Q: What does DFT (r2SCAN) give for anatase (titania) (-0.75% strain applied along the [100] axis)?
A: The ΔE vs. the undeformed cell is 0.492 meV atom⁻¹ and the stress along the uniaxial loading direction (positive for tension) is -1.840 GPa.

Q: What does PBEsol+DMFT give for Mn$_{4}$Fe$_{2}$Si$_{3}$Ge$_{3}$ (space group Imm2, #44)?
A: The largest long-lived d-shell local moment in the paramagnetic state is 1.669 μB and the largest instantaneous d-shell moment m$_{inst}$ is 2.434 μB.

Task: estimate the hybrid DFT (HSE06) result for chalcopyrite zinc silicon phosphide (space group I-42d, #122) (-3% strain applied along the [110] axis).
Answer: calculated minimum direct band gap 1.993 eV, ΔE vs. the undeformed cell 8.372 meV atom⁻¹ and stress along the uniaxial loading direction (positive for tension) -4.680 GPa
Experimentally, unstrained ZnSiP2 (chalcopyrite, I-42d) has a smallest direct gap of 2.96 eV (298 K, at Gamma).

Q: What does PET-MAD-S 1.6 (machine-learned potential) give for SnHg$_{3}$S$_{4}$ (space group P-43m, #215) (remark: without LO-TO splitting)?
A: The highest Γ-point phonon frequency is 252 1/cm.

Task: estimate the DFT (LDA) result for ordered YAgTe$_{0.5}$S$_{0.5}$Se (space group Cm).
Answer: directionally averaged hole effective mass (harmonic mean) 0.400 m_0

Task: estimate the vdW-DF3-opt1 result for indium(III) nitride (space group F-43m, #216) (-1.5% equibiaxial strain in (110)) (remark: without LO-TO splitting).
Answer: highest Γ-point phonon frequency 463 1/cm
As measured, InN (F-43m) has a highest zone-centre phonon of 457 cm⁻¹ (film, Raman scattering).

Q: What does DFT-PBEsol give for Sr2NF (space group R-3m) (remark: doubtful)?
A: The directionally averaged hole effective mass (harmonic mean) is 2.596 m_0.

Task: estimate the MS1 result for YInAl$_{2}$N$_{4}$ (space group I-4, #82).
Answer: ΔE$_{f}$ -1.05 eV per atom

Q: What does DFT (r2SCAN) give for Re$_{9}$CN$_{2}$ (space group P-62m, #189)?
A: The ΔE$_{f}$ is -0.10 eV per atom.

Task: estimate the DFT (r2SCAN) result for MgTiN$_{2}$ (space group I4$_{1}$/amd, #141).
Answer: ρ 4.294 g/cm3, average distance from each atom to its closest neighbor 2.069 Å, lattice parameter a 4.238 Å, c-axis lattice parameter 8.629 Å and ⟨d$_{NN}$⟩ (Ti site, 6-fold coordination) 2.098 Å

Task: estimate the DFT-PBEsol result for Pd4SiGe3 (space group Pmm2) (remark: doubtful).
Answer: DOS within ~0.2 eV of E$_{F}$ 0.737 states/eV per atom

Q: What does DFT-PBEsol give for Fe9Ge (space group C2/m) (at 20 GPa)?
A: The net magnetization is 1.67 μ_B/atom.

Q: What does PBEsol+D3(BJ) give for BaAuIn3 (space group I4mm) (+1% biaxial strain in the (110) plane)?
A: The DOS within ~0.2 eV of E$_{F}$ is 0.412 states/eV per atom.

Q: What does hybrid DFT (HSE06) give for HfPtTi$_{2}$S$_{8}$ (space group P3m1, #156)?
A: The calculated minimum direct band gap is 1.169 eV.

Task: estimate the PET-OMAD-S (machine-learned potential) result for In3Al2AsSb4 (space group R3m).
Answer: Voigt–Reuss–Hill shear modulus 22.66 GPa, Young's modulus (Voigt–Reuss–Hill average) 58.45 GPa, elastic constant C$_{11}$ 80.42 GPa, elastic constant C$_{12}$ 30.37 GPa, elastic constant C$_{13}$ 27.05 GPa and elastic constant C$_{33}$ 87.63 GPa

Q: What does hybrid DFT (HSE06) give for Zr$_{2}$AgAl (space group P4/mmm, #123) (+0.5% strain applied along the [110] axis)?
A: The mean Fermi speed is 4.153 10⁵ m/s, the ΔE vs. the undeformed cell is 0.080 meV atom⁻¹ and the stress along the uniaxial loading direction (positive for tension) is 0.460 GPa.

Q: What does DFT (LDA) give for SnGe$_{5}$C$_{2}$ (space group Cmm2, #35)?
A: The DOS within ~0.2 eV of E$_{F}$ is 0.121 states/eV per atom.

Task: estimate the MVS result for PrIrPt (space group Imma, #74) (-3% strain applied along the [100] axis).
Answer: calculated E$_{gap}$ 0.00 eV

Q: What does DFT (LDA) give for V$_{2}$Zn$_{5}$Pt (space group C222, #21)?
A: The calculated E$_{gap}$ is 0.00 eV.

Q: What does MACE-MPA-0 (machine-learned potential) give for PtPbBiO6 (space group P312)?
A: The lowest zone-center optical phonon frequency (negative if imaginary) is 67.93 1/cm.

Q: What does HLE17 give for In4TeSeS2 (space group Cm)?
A: The directionally averaged hole effective mass (harmonic mean) is 0.354 m_0.

Task: estimate the PET-OMat-S (machine-learned potential) result for Zr$_{2}$RhHg (space group P4/mmm, #123) (remark: without LO-TO splitting).
Answer: highest Γ-point phonon frequency 186 1/cm

Q: What does hybrid DFT (HSE06) give for Ba$_{2}$SrNa (space group F-43m, #216)?
A: The mean atomic volume is 58.9 Å³/atom.

Task: estimate the SevenNet-0 (machine-learned potential) result for CaCu$_{2}$SiSe$_{4}$ (space group I-42m, #121) (remark: doubtful: it relaxed to a cell whose proportions differ from the given one's by over 8%).
Answer: mean atomic volume 22.8 Å³/atom